Hf2O8SiTi (I-4m2); HSE06; calculated band gap 5.55 eV
Ag5O6Pb2 (P-31m), +6.75% shear strain between [0001] and [11-20]; PBEsol; calculated band gap 0.00 eV; vs experimental value: unstrained Ag5O6Pb2 (P-31m): band gap 0 eV (a metal, no gap)
fcc Ir (Fm-3m), at 5 GPa; rSCAN; calculated band gap 0.00 eV; vs experimental value: Ir (Fm-3m) at ambient pressure: band gap 0 eV (a metal, no gap)
GaN2Sc (P-4m2); PBE0; calculated band gap 3.88 eV
β-Ge3N4 (P63/m), +1.5% uniaxial strain along [1-100], other dimensions held; HSE06@PBE; calculated band gap 3.43 eV
MgZnO2 (Cm); HSE06; calculated band gap 3.66 eV; vs experimental value: Mg0.5Zn0.5O (alloy): band gap 4.5 eV (film, metastable solid solution)
rutile SnO2 (P42/mnm), +2.25% shear strain between [100] and [001]; HSE06@PBE; calculated band gap 2.38 eV; vs experimental value: SnO2 (P42/mnm): band gap 3.6 eV (n-type)
O4Ru (C2/c), +1.5% biaxial strain in the (100) plane; LDA; calculated band gap 2.40 eV
altaite (PbTe), +2.4% biaxial strain in the (111) plane, other dimensions held; HSE06; calculated band gap 0.96 eV; vs experimental value: unstrained PbTe (cubic, Fm-3m): band gap 0.31 eV (298 K)
In3O6Sc (Cm); PW91; calculated band gap 1.38 eV
LaLuO8Ta2 (P2); HSE06; calculated band gap 5.58 eV
scheelite-type MoO4Sr, +3% uniaxial strain along [001]; vdW-DF2; calculated band gap 3.58 eV
BiO4V (P4/nbm); vdW-DF; calculated band gap 1.42 eV
Mo3ReS8 (Pmm2), -1% uniaxial strain along [100]; optB88-vdW; calculated band gap 0.00 eV
Ca2ClN (R-3m), -3% uniaxial strain along [0001]; HSE06@PBE; calculated band gap 3.61 eV
NbSe3TeTi (P3m1); LDA; calculated band gap 0.00 eV
AgCuPdAl (F-43m), on the lattice of AgCuPdSn; LDA; calculated band gap 0.00 eV
α-quartz O2Si (P3221), +3% biaxial strain in the (0001) plane; HSE06; calculated band gap 7.29 eV; vs experimental value: unstrained O2Si (quartz, P3121): band gap 9.0 eV (approximate)
HgZnSe2 (P3m1), +0.8% biaxial strain in the (0001) plane; r2SCAN; calculated band gap 0.00 eV
Ba3HfO9Sn2 (Cmmm); PBE; calculated band gap 1.85 eV
HfSSe (R3m); r2SCAN+D3(BJ); calculated band gap 0.54 eV
CuS2Sc (P3m1), at 6 GPa; r2SCANh; calculated band gap 1.67 eV; vs experimental value: CuS2Sc (P3m1) at ambient pressure: band gap 2.05 eV (powder, diffuse reflection spectroscopy)
In3Ga3PSb5 (Cm); PBE; calculated band gap 0.00 eV
CHf (P63mc), -1.5% biaxial strain in the (0001) plane, other dimensions held; PBE0@PBE; calculated band gap 2.06 eV